formula; symmetry; system; method; remark; theoretical electronic band gap [eV]; measured
Sb1 Y2; P4/nmm, #129; -; HISS+SOC; -; 0.00; -
Bi1 Sb1 Te3; R3m, #160; 2D slab, 1L; HSE06 hybrid DFT; -; 1.15; -
Co1 Fe1 Ge2 Sc1; I-4m2, #119; -; HSE06 hybrid DFT; -; 0.00; -
D022 VAl3; I4/mmm, #139; (100) surface, 5.6 Å thick; r2SCAN meta-GGA; -; 0.00; -
Ba1 Hf1 S3; Pnma, #62; (001) surface, 13.8 Å thick; DFT (PBEsol); -; 1.16; -
C2 Hf3 S2 Sc1; P3m1, #156; -; HSE06 hybrid DFT; -; 0.00; -
Bi1 Br1 Mg1 S2; C2/m, #12; (100) surface, 6.3 Å thick; vdW-DF-C09; -; 1.17; -
Mn2Pt6Ni; Fmmm; (010) surface, 11.3 Å film; HSE06 hybrid DFT; not the ground state; 0.00; -
C1 Mo2 Pt1; P-3m1, #164; (10-10) surface, 7.5 Å thick; DFT (PBEsol); -; 0.00; -
La3 P1 Se2; C2/m, #12; (010) surface, 12.7 Å thick; r2SCAN+SOC; -; 0.00; -
C1 N2 Nb2 W1; P-6m2, #187; (11-20) surface, 5.9 Å thick; DFT (PBEsol); -; 0.00; -
O4 Ti1 Zr1; I41md, #109; -; r2SCAN meta-GGA; -; 2.75; O4 Ti1 Zr1 (alloy, Pbcn): band gap = 3.65 eV (diffuse reflectance at room temperature)
Ba4 Bi2 O1; I4mm, #107; (100) surface, 10.4 Å thick; HISS; doubtful: the cells may differ in a second way, such as a distortion that only some of them made, so their differences needn't come from the stated change; 0.63; -
NiAs-type NiPo; -; (10-10) surface, 10.8 Å thick; v2-sregTM; -; 0.00; -
Cu3 Ga2 Pd4; P-3m1, #164; (10-10) surface, 14.5 Å thick; HSE06 hybrid DFT; -; 0.00; -
Au1 Nb5 Pd4; P4/mmm, #123; (101) surface, 11.1 Å thick; HSE06 hybrid DFT; -; 0.00; -
Ni1 Zn4 Zr5; P4/mmm, #123; (101) surface, 9.6 Å thick; HSE06 hybrid DFT; -; 0.00; -
Ir1 Ni2 Sb6; P-31m, #162; (10-11) surface, 11.3 Å thick; HSE06 hybrid DFT; -; 0.00; -
Ce1 Li2 N2; P-3m1, #164; (10-11) surface, 5.4 Å thick; DFT (PBEsol); -; 1.33; -
La2YAlO6; P21/c; -; B3PW91; -; 6.49; -
As1 Bi1 Na2 Rb4; C2/m, #12; -; DFT-LDA; -; 0.00; -
ZrPdGe; P21/m; -; r2SCAN+SOC; -; 0.00; -
BaAg5Zn2; Immm; (100) surface, 10.4 Å film; r2SCAN+rVV10; -; 0.00; -
Cu1 Hf1 Pd2; I4/mmm, #139; (100) surface, 7.9 Å thick; HISS+SOC; -; 0.00; -